Simulation summary

revPBE predicts that wurtzite InAs (P63mc) (-4.5% biaxial strain in the (0001) plane, other dimensions held) (remark: without LO-TO splitting) has a highest zone-center phonon of 223 cm⁻¹. In experiments on InAs (P63mc), the highest zone-centre phonon is 217.2 cm⁻¹ (nanostructure, 78 K, Raman scattering). PBE gives FeCl2 (P42/mnm, tetragonal) (remark: not the ground state; without LO-TO splitting) a highest zone-center phonon of 275 cm⁻¹. PET-MAD-S 1.6 (machine-learned potential) gives ordered Hg0.8Zn0.2Se (R3m, rhombohedral) (remark: without LO-TO splitting) a highest zone-center phonon of 216 cm⁻¹. PBE gives In3SbP2 (I-4m2) (-1.5% biaxial strain in the (110) plane) (remark: without LO-TO splitting) a highest zone-center phonon of 288 cm⁻¹. In experiments on In3SbP2 (alloy, F-43m), the highest zone-centre phonon is 295 cm⁻¹ (film, room-temperature Raman scattering). CHGNet 0.3.0 (machine-learned potential) gives cubic diamond (C) (+2% biaxial strain in the (001) plane) (remark: without LO-TO splitting) a highest zone-center phonon of 1054 cm⁻¹. In experiments on unstrained C (diamond, Fd-3m), the highest zone-centre phonon is 1332 cm⁻¹ (single crystal, T2g, Raman). SevenNet-0+D3(BJ) (machine-learned potential) gives Mg4Si3GeN8 (P1, triclinic) (remark: without LO-TO splitting) a highest zone-center phonon of 919 cm⁻¹. MEAM (force field) gives FeAl (Pm-3m) (+1.2% biaxial strain in the (001) plane) (remark: without LO-TO splitting) a highest zone-center phonon of 235 cm⁻¹. MACE-MPA-0 (machine-learned potential) gives Ir2NiRhAl8 (C222, orthorhombic) (remark: without LO-TO splitting) a highest zone-center phonon of 358 cm⁻¹. PBE predicts that rutile-type ZrO2 (P42/mnm, tetragonal) (remark: without LO-TO splitting) has a highest zone-center phonon of 750 cm⁻¹. In the lab, ZrO2 (monoclinic, P21/c) shows a highest zone-centre phonon of 753 cm⁻¹ (powder, Raman spectroscopy). r2SCAN gives ordered Sn0.25Ge0.75Te (R3m, rhombohedral) (remark: without LO-TO splitting) a highest zone-center phonon of 152 cm⁻¹. PET-MAD-S 1.6 (machine-learned potential) gives Mg2TlCd (F-43m, cubic) (remark: without LO-TO splitting) a highest zone-center phonon of 187 cm⁻¹. PET-MAD-S 1.6+D3(BJ) (machine-learned potential) gives YSc2Al2N5 (R3m, rhombohedral) (remark: without LO-TO splitting) a highest zone-center phonon of 735 cm⁻¹. PET-OMAD-S+D3(BJ) (machine-learned potential) gives MgZrCSe (P3m1) (remark: without LO-TO splitting) a highest zone-center phonon of 729 cm⁻¹. PBE predicts that MgCdZnO3 (P3m1) (-0.75% uniaxial strain along [1-100]) (remark: without LO-TO splitting) has a highest zone-center phonon of 510 cm⁻¹. PET-OMat-S (machine-learned potential) gives AgCuSnBi (P3m1) (remark: without LO-TO splitting) a highest zone-center phonon of 173 cm⁻¹. PBE predicts that wurtzite HgS (-3.6% uniaxial strain along [11-20]) (remark: without LO-TO splitting) has a highest zone-center phonon of 270 cm⁻¹. Experimentally, unstrained HgS (P3121) has a highest zone-centre phonon of 342 cm⁻¹ (Raman and infrared spectroscopy). PET-OMat-S (machine-learned potential) predicts that PdSi (P4/nmm, tetragonal) (remark: without LO-TO splitting) has a highest zone-center phonon of 329 cm⁻¹. PET-OMat-S (machine-learned potential) predicts that chalcopyrite LiInTe2 (remark: without LO-TO splitting) has a highest zone-center phonon of 293 cm⁻¹. MACE-MPA-0 (machine-learned potential) predicts that Pb6SnSe7 (I4/mmm) (remark: without LO-TO splitting) has a highest zone-center phonon of 156 cm⁻¹. MACE-MPA-0 (machine-learned potential) predicts that Pb2ZnS3 (I4/mmm, tetragonal) (remark: without LO-TO splitting) has a highest zone-center phonon of 330 cm⁻¹. PBEsol gives ordered Ge0.375Si0.625 (Cmm2, orthorhombic) (-1.6% uniaxial strain along [010]) (remark: without LO-TO splitting) a highest zone-center phonon of 484 cm⁻¹. PBE+D3(BJ) gives SnSSe (Cc, monoclinic) (remark: without LO-TO splitting) a highest zone-center phonon of 328 cm⁻¹. PET-OMAD-S (machine-learned potential) gives NaAgSc2Te4 (P4/mmm, tetragonal) (remark: without LO-TO splitting) a highest zone-center phonon of 244 cm⁻¹. PBEsol gives YAlN2 (P4/mmm, tetragonal) (remark: without LO-TO splitting) a highest zone-center phonon of 609 cm⁻¹.